DFT results

According to r2SCAN+U, Ba2Ca2LaFe5O13 (Ima2) has a net magnetic moment μ of 0.0 μB per atom.

Measurements on KCl (Fm-3m) find a formation enthalpy of -436.5 kJ/mol, or -2.262 eV/atom (298 K). At the r2SCAN+rVV10 level, zinc-blende potassium chloride shows a formation energy per atom of -2.1 eV/atom.

At the r2SCAN+rVV10 level, the (1 0 1) surface plane of monoclinic Bi2In4S9 (P2_1/m, no. 11) shows an electron affinity Eea calculated with a semilocal XC functional of 3.29 eV and a semi-local DFT ionization potential (IP) of 5.37 eV.

At the r2SCAN meta-GGA level, rhombohedral La2Po3 (R-3m, no. 166) shows a calculated density of 6.89 g/cm3, a formation energy with respect to competing phases of 96 meV atom⁻¹ and a cohesive energy (E_coh) of 4.35 eV/atom.

At the r2SCAN meta-GGA level, trigonal Ir11Pt2CdSn12Bi2 (P-3m1, no. 164) shows a volume of 20 Å³ per atom.

At the r2SCAN meta-GGA level, Sc4In2N3 (R-3m) shows a shear modulus G of 63.9 GPa and a modulus of elasticity of 164 GPa.

According to DFT (PBEsol), Hf2Zr2Hg2C3 (P-3m1) has a net magnetic moment μ of 0.0 μB per atom.

According to r2SCAN meta-GGA, monoclinic Pb3HfO8 (P2/c, no. 13) has a formation energy per atom of -1.7 eV/atom.

According to r2SCAN+rVV10, rhombohedral Mo2Sb2O11 (R32, no. 155) has a shear modulus G of 28 GPa and a modulus of elasticity of 67 GPa.

According to r2SCAN meta-GGA, monoclinic Fe3NiPt2 (C2/m, no. 12) has a formation energy per atom of -0.2 eV/atom.

According to r2SCAN+U+rVV10, tetragonal TiO(SeO4) (P4/n, no. 85) has a calculated density of 4.21 g/cm3 and a formation energy with respect to competing phases of 35 meV atom⁻¹.

Experiment gives the (100) surface of Sb2Se3 (Pnma) an ionisation energy of 5.13 eV (orthorhombic, Pbnm setting, (100) face, XPS valence band edge and secondary electron cut-off). Experiment gives Sb2Se3 (Pnma) an electron affinity of 4.15 eV. At the HSE06, as a correction to r2SCAN+rVV10 level, the (1 0 0) surface plane of orthorhombic Sb2Se3 (antimony selenide) (Pnma, no. 62) shows an IP_HSE06 of 5.26 eV and a hybrid-functional (HSE06) electron affinity at the most stable facet of 3.91 eV.